DFT results

Within r2SCAN+rVV10, La5AuSe8 (I-4) is found to have a crystallographic density D_x of 6.88 g/cm³.
Y5Sb2P (Pnma) was studied in r2SCAN+rVV10, where its Y 4d partial density of states at the Fermi level per eV per Y atom equals 0.72, its Sb 5s partial density of states at the Fermi level per eV per Sb atom equals 0.005, its Sb 5p partial density of states at the Fermi level per eV per Sb atom equals 0.058 and its P 3p partial density of states at the Fermi level per eV per P atom equals 0.068.
Within HSE, CsRbNiCl4 (P2_1/m) is found to have a calculated E_g of 3.91 eV.
AuCd3 (P6_3cm) was studied in r²SCAN, where its electronic DOS at the Fermi energy equals 0.20 per eV per atom.
Within r²SCAN, Ca2In8Al (P4/mmm) is found to have a B_0 of 44 GPa.
LaRh2As2 (P4/nmm) was studied in r²SCAN (remark: metallic, and in good metals electrons carry most of the heat), where its B/G equals 2.74, its compressional wave velocity equals 4.89 km/s, its shear wave velocity equals 2.42 km/s, its average sound velocity equals 2.72 km/s, its Debye temperature T_D equals 305 K and its minimum lattice thermal conductivity equals 0.77 W m⁻¹ K⁻¹. Experiment gives LaRh2As2 (P4/nmm) a Debye temperature of 300 K (tetragonal CaBe2Ge2-type, single crystal, calorimetric, relaxation calorimetry).
Within r2SCAN+U, Cs3Co2F9 (C2/c) is found to have an energy above hull (E_hull) of 10 meV per atom and a crystallographic density D_x of 4.52 g/cm³.
Within r²SCAN, the 189Os Mössbauer parameters of CsCl-type OsAl is found to have an Os isomer shift relative to a ¹⁸⁹Ir source of 0.30 mm/s and an Os quadrupole coupling constant of 0.00 mm/s.